Simulation summary

ordered Hf0.25Zr0.75O2 [I-42m], neutral interstitial O, 24-atom supercell, elemental reference states / PBE / formation energy 1.90 eV
α-trimagnesium dibismuthide [P-3m1], (11-20) face, 9.4 Å thick film / revPBE+D3(BJ) / surface energy 0.82 J/m²
GaSb (gallium(III) antimonide) / MACE-MPA-0 (machine-learned potential) / volume 29.8 Å³ per atom
monoclinic scandium(III) oxide, (100) face, 17.2 Å thick film / PBEsol / calculated smallest direct gap 3.529 eV; vs measured: bulk Sc2O3 (Ia-3): band gap 6.3 eV